Simulation summary

Within PBEsol, the Li_Mg defect (site 3 of 5) in ordered Mg0.875Zn0.125O (P2/m) (with 7.14% lithium) is found to have a lattice parameter a of 5.145 Å, a b lattice parameter of 2.984 Å, a lattice parameter c of 9.870 Å, an average of the 6 shortest interatomic distances from the doping site of 2.141 Å and a ΔV/V (per-atom volumes) of -0.697 %.
A sheet of InGaS2 (P63mc) (1 layer) was studied in r2SCAN+D3(BJ) (remark: doubtful), where its electron affinity χ equals 4.4 eV.
The (11-20) surface plane of TaPbSe2 (P-6m2) (film 6.8 angstroms in thickness) was studied in PBEsol, where its electron work function equals 4.3 eV.
Within r2SCAN, the (100) surface plane of NiFe (C2/m) (film 8.3 angstroms in thickness) (remark: doubtful: it includes the strain energy of another functional's geometry) is found to have a surface energy per unit area of 2.1 J m⁻².
The (11-20) surface of hcp Ni (P63/mmc) (3.7 Å film) was studied in PBE, where its surface energy per unit area equals 2.2 J m⁻². When Ni (Fm-3m) is measured, the mean surface energy is 2.28 J/m² (crystal-vapor).
ordered Al0.5InGa0.5O3 (R3) was studied in PBE, where its excess enthalpy over a mechanical mixture of R3 In3GaO6 and R3 Al3GaO6 equals 50.61 meV/atom.
NbSiC2 (Cm) (+1.2% biaxial strain in the (11-20) plane, indexed on the ordered cell) was studied in PBE, where its density of electronic states g(E) within roughly 0.4 eV on either side of the Fermi level equals 0.306 states/eV per atom.
phenacite-type germanium nitride was studied in PBE, where its cell volume per atom equals 13 Å3/atom.
Within PBE+D4, the (110) surface of NaC (I41/acd) (9.6 Å film) (remark: doubtful: it includes the strain energy of another functional's geometry) is found to have a surface energy per unit area of 0.5 J m⁻².
Within PBE0@PBE, the (11-20) surface plane of GaAlO3 (R-3) (film 9.9 angstroms in thickness) is found to have a calculated Eg (direct) of 4.678 eV. When GaAlO3 (alloy, R-3c) is measured, the band gap is 6.45 eV (film, XPS energy-loss onset).
A sheet of WSSe (R3m) (2 layers) was studied in MS2 (remark: doubtful), where its ionization energy equals 5.8 eV.
The V_Si (q = 0) defect (site 2 of 2) in SnSi2Ge3 (P3m1) (24-site supercell) was studied in WC, where its density of electronic states g(E) within roughly 0.4 eV on either side of the Fermi level equals 0.230 states/eV per atom.
Within MS2, thiospinel FeSc2S4 is found to have a net magnetization of 0.6 μB/atom.
The (110) surface plane of Hf2CN (P4/mmm) (film 9.1 angstroms in thickness) was studied in PBEsol, where its electron work function equals 3.0 eV.
The (010) surface plane of ordered Ga0.8Al0.2As (Cm) (film 4.1 angstroms in thickness) was studied in PBE, where its surface energy per unit area equals 0.5 J m⁻².
Within MEAM (force field), the (110) surface plane of Ni2Cu3 (I4/mmm) (film 5.3 angstroms in thickness) is found to have a surface energy per unit area of 1.5 J m⁻².
Within PBE, the Ga_Zn defect in ordered Mg0.5Zn0.5Se (R3m) (1/7 substitution) is found to have a lattice parameter a of 4.179 Å, a lattice parameter c of 20.36 Å, an average of the 4 shortest interatomic distances from the doping site of 2.619 Å and a ΔV/V (per-atom volumes) of 1.690 %.
Within PBEsol, the F_N defect (next to 6 Nb) in ordered Ta0.5Nb0.5N (P-6m2) (with 25% fluorine) is found to have a lattice parameter a of 2.915 Å, a lattice parameter c of 13.65 Å, an average of the 6 shortest interatomic distances from the doping site of 2.536 Å and a ΔV/V (per-atom volumes) of 17.91 %.
Within r2SCAN, Ge2BiGaTe5 (P3m1) is found to have a density of electronic states g(E) within roughly 0.4 eV on either side of the Fermi level of 0.310 states/eV per atom.
The (001) surface plane of W2Mo5 (C2/m) (film 15.5 angstroms in thickness) was studied in PBE, where its electron work function equals 3.9 eV.
Within PBE, the (11-20) surface of BiInAsSb (R3m) (8.2 Å film) is found to have an electron work function of 4.1 eV.
Br substituting for Se (next to 2 Hf and 1 Pt) in HfPtS2Se2 (Pm) (1 in 8) was studied in PBE (remark: doubtful: it includes the strain energy of another functional's geometry), where its substitution energy E_sub equals -0.2 eV.
Within RPBE, Fe2Co (Fmmm) is found to have a net magnetization of 2.3 μB/atom.
Within r2SCAN, the V_Si (q = 0) defect (site 1 of 3) in ordered Ge0.125Si0.875 (I-42m) (32-site supercell) is found to have an average outward movement of the atoms coordinating the defect site of -0.111 Å and a maximum host-atom displacement Δr_max of 0.128 Å.